{"compound": "LiFeAl2O6", "space_group": "#12", "system": "Ru-on-Fe substitution, 1 out of 5", "method": "HSE06", "remark": "not the ground state", "computed largest energy gap near the Fermi level [eV]": 2.619, "computed electronic gap between occupied and empty levels [eV]": 2.619, "total magnetization of the cell [μB]": 15, "largest on-site spin moment [μB]": 2.855}
{"compound": "ordered InSe0.5S0.5", "space_group": "#44", "system": "neutral In vacancy (site 1 of 4), supercell size: 32 atoms", "method": "rVV10", "computed largest energy gap near the Fermi level [eV]": 0.392, "computed electronic gap between occupied and empty levels [eV]": 0.000}
{"compound": "GaS", "space_group": "#166", "system": "C-on-S substitution, 1 out of 14", "method": "r2SCAN0", "remark": "doubtful", "computed largest energy gap near the Fermi level [eV]": 1.626, "observed": "GaS (3-layer polytype, R-3m): band gap 2.55 eV (film, room-temperature photoluminescence)"}
{"compound": "SiC", "system": "P-on-Si substitution in a sheet, x_P = 2.78%", "method": "TASK", "computed largest energy gap near the Fermi level [eV]": 2.301, "computed electronic gap between occupied and empty levels [eV]": 0.771}
{"compound": "Y3Ag3SnSe8", "space_group": "#166", "system": "neutral Y antisite on the Ag site, supercell size: 30 atoms", "method": "GAM", "computed largest energy gap near the Fermi level [eV]": 0.395, "computed electronic gap between occupied and empty levels [eV]": 0.000}
{"compound": "Zn4S2SeTe", "space_group": "#156", "method": "M06-2X", "computed largest energy gap near the Fermi level [eV]": 3.951, "computed electronic gap between occupied and empty levels [eV]": 3.951}
{"compound": "ordered Sn0.375Si0.625", "space_group": "#121", "method": "HSE06", "computed largest energy gap near the Fermi level [eV]": 1.028, "computed electronic gap between occupied and empty levels [eV]": 1.028}
{"compound": "ZrBr2I2", "space_group": "#2", "system": "neutral Zr vacancy, supercell size: 30 atoms", "method": "PBE0", "computed largest energy gap near the Fermi level [eV]": 2.470, "computed electronic gap between occupied and empty levels [eV]": 2.470}
{"compound": "InAl4P2As3", "space_group": "I-4m2", "system": "neutral Al-on-As antisite (next to 2 Al and 2 In), 30-atom cell", "method": "SCAN+rVV10", "computed largest energy gap near the Fermi level [eV]": 0.412, "computed electronic gap between occupied and empty levels [eV]": 0.000}
{"compound": "CsCuSe4", "space_group": "P212121", "system": "neutral Cs vacancy, 48-atom cell", "method": "PBEsol", "remark": "doubtful", "computed largest energy gap near the Fermi level [eV]": 0.535}
{"compound": "HgZn2S3", "space_group": "#146", "system": "As-on-S substitution (site 2 of 4), 1 out of 24", "method": "HSE06", "computed largest energy gap near the Fermi level [eV]": 1.811, "computed electronic gap between occupied and empty levels [eV]": 0.000}
{"compound": "Ag2InAsTe4", "space_group": "#82", "system": "Bi-on-As substitution, 1 out of 4", "method": "DSH", "computed largest energy gap near the Fermi level [eV]": 1.196, "computed electronic gap between occupied and empty levels [eV]": 1.196}
{"compound": "cassiterite (SnO2)", "method": "LDA", "computed largest energy gap near the Fermi level [eV]": 1.009, "computed electronic gap between occupied and empty levels [eV]": 1.009, "observed": "band gap 3.7 eV (rutile)"}
{"compound": "Cu2ZnSnS4", "space_group": "I-4", "system": "Hf substituting for Zn, 1 in 5", "method": "r²SCAN", "computed largest energy gap near the Fermi level [eV]": 0.390, "computed electronic gap between occupied and empty levels [eV]": 0.000}
{"compound": "ZrTiGe2O8", "space_group": "#8", "system": "neutral Ge vacancy (6-fold site), supercell size: 36 atoms", "method": "HSE06", "computed largest energy gap near the Fermi level [eV]": 1.436, "computed electronic gap between occupied and empty levels [eV]": 0.442, "total magnetization of the cell [μB]": 4, "largest on-site spin moment [μB]": 0.956}
{"compound": "NaAgC2", "space_group": "#123", "system": "neutral interstitial Ag, supercell size: 32 atoms", "method": "HSE06", "computed largest energy gap near the Fermi level [eV]": 1.066, "computed electronic gap between occupied and empty levels [eV]": 0.000}
{"compound": "Cs3MnH5", "space_group": "#140", "system": "K-on-Cs substitution (8-fold site), 1 out of 12", "method": "B3PW91", "computed largest energy gap near the Fermi level [eV]": 3.648, "computed electronic gap between occupied and empty levels [eV]": 3.648, "total magnetization of the cell [μB]": 20, "largest on-site spin moment [μB]": 4.384}
{"compound": "Ge4Si3", "space_group": "#8", "system": "neutral Si vacancy (site 4 of 6), supercell size: 42 atoms", "method": "r²SCAN", "remark": "doubtful: a label or description may not fit the structure that was computed", "computed largest energy gap near the Fermi level [eV]": 0.219}
{"compound": "Ca3UO6", "space_group": "R-3", "system": "Cu substituting for Ca, 1 in 12", "method": "HISS", "remark": "doubtful", "computed largest energy gap near the Fermi level [eV]": 4.442}
{"compound": "Na2Ga2GeSe6", "space_group": "#43", "system": "neutral Se antisite on the Ge site, supercell size: 44 atoms", "method": "HSE06", "computed largest energy gap near the Fermi level [eV]": 2.098, "computed electronic gap between occupied and empty levels [eV]": 2.098}
{"compound": "Li3NbO4", "space_group": "I-43m", "system": "Sn substituting for Nb, 1 in 4", "method": "mBJ", "computed largest energy gap near the Fermi level [eV]": 4.209, "computed electronic gap between occupied and empty levels [eV]": 0.000}
{"compound": "RuSbP", "space_group": "#31", "method": "HSE06", "computed largest energy gap near the Fermi level [eV]": 0.683, "computed electronic gap between occupied and empty levels [eV]": 0.683}
{"compound": "Ba2CN2BrI", "space_group": "#8", "system": "O-on-N substitution (site 1 of 2), 1 out of 8", "method": "HSE06", "computed largest energy gap near the Fermi level [eV]": 4.505, "computed electronic gap between occupied and empty levels [eV]": 0.000}
{"compound": "In7P3As4", "space_group": "#44", "system": "neutral H interstitial defect, supercell size: 28 atoms", "method": "r2SCAN+rVV10", "computed largest energy gap near the Fermi level [eV]": 0.489, "computed electronic gap between occupied and empty levels [eV]": 0.000}